Benchmark for C4H6FeO6 (P212121)

Volume: calculated: r²SCAN+U+rVV10 9.08 Å³/atom | experiment: 9.27 Å³/atom (173 K, diffraction)